Computed values

Formula, Symmetry, Case, Method, Remark, Result, measured
CrB-type GaSc, -, NSP calculation, r2SCAN+rVV10, -, volume 19.7 Å³ per atom, GaSc (Cmcm): volume 19.98 Å³/atom (diffraction)
Ba24Cr7MoO48, Cm, -, r2SCAN, -, formation energy -2.65 eV per atom, -
Ru2LiB2, Cmmm, (010) slab, "the study of a molecule's splitting in DFT (r2SCAN, on a path from the gas that only a learned potential relaxed)", on the Li side of (010), barrier to splitting gaseous H2O in r2SCAN 0.00 eV, -
WCaF6, R-3m, -, HSE06, -, formation energy -3.13 eV per atom, -
Au8Zn2Sb, R-3c, (01-12) surface, r2SCAN, perhaps lowered by a distortion, surface energy 0.67 J/m², -
UNa2O4, Pbam, -, HSE06, -, magnetic moment 0.00 μB per atom, -
Sc3RbTe4, P63/mmc, "ion: Rb, by: vacancy, directions: 1", a learned potential (on structures that it relaxed and DFT didn't), -, "migration barrier for Rb by vacancies along the easiest path, by a learned potential 0.26 eV", -
Hg8Cd23OsTe32, P222, -, r2SCAN+rVV10, -, volume 34.3 Å³ per atom, -
TiGe, P213, -, r2SCAN+rVV10, -, density 6.20 g/cm³; energy above competing phases 194 meV/atom; cohesive energy 4.98 eV/atom; states at Fermi level 0.91 per eV per atom, "TiGe (orthorhombic, Pmm2): density 5.86 g/cm³"
CeIrSi, P213, -, r2SCAN, -, root-mean-square Fermi velocity 2.19 10⁵ m/s; plasma frequency along a 1.75 eV; plasma frequency along b 1.75 eV; plasma frequency along c 1.75 eV, -
ZnCd4Te5, R3m, -, r2SCAN+rVV10, -, density 5.75 g/cm³; energy above competing phases 14 meV/atom; cohesive energy 2.46 eV/atom, -
V4C3H, R-3m, (01-18) surface, r2SCAN, -, work function 4.10 eV, -
Cd2CaSb2, P-3m1, -, HSE06, -, calculated least direct gap 0.87 eV; calculated band gap with spin-orbit coupling 0.56 eV, -
ZnSiAsP, Cc, -, HSE06, -, formation energy -0.33 eV per atom, -
Fe3Yb2O7, P63/mmc, -, r2SCAN, -, density 7.08 g/cm³; cohesive energy 5.55 eV/atom; states at Fermi level 0.82 per eV per atom, -
M'-type TaLuO4, -, -, r2SCAN+U, -, bulk modulus 135 GPa, -
SnPdS, P213, -, r2SCAN, -, bulk modulus 104 GPa, -
ZnPt3O6, Cmmm, "neutral O vacancy, O-rich", r2SCAN, -, formation energy 2.53 eV, -
scheelite-type MoSrO4, I41/a, -, r2SCAN+rVV10, -, shear modulus 37 GPa; Young's modulus 96 GPa, "shear modulus 36.37 GPa (298 K, Hill average from single-crystal elastic constants, ultrasonic pulse), Young's modulus 87 GPa"
CSe15O32, Cm, -, HSE06+D3, -, formation energy -0.68 eV per atom, -
NaBiO2, C2/c, -, HSE06, -, volume 15.8 Å³ per atom, volume 15.60 Å³/atom (diffraction)
fluorite-type ScH2, -, NSP calculation, r2SCAN, -, formation energy -0.75 eV per atom, "ScH2 (Fm-3m): formation enthalpy -200 kJ/mol, or -0.691 eV/atom"
Hg5SeS4, R3m, -, r2SCAN with spin-orbit coupling, -, band gap by r2SCAN with spin-orbit coupling 0.00 eV, -
Rb2TiTeO6, R3, -, HSE06, -, calculated least direct gap 4.00 eV; calculated band gap with spin-orbit coupling 4.00 eV; density 4.59 g/cm³; energy above competing phases 16 meV/atom, -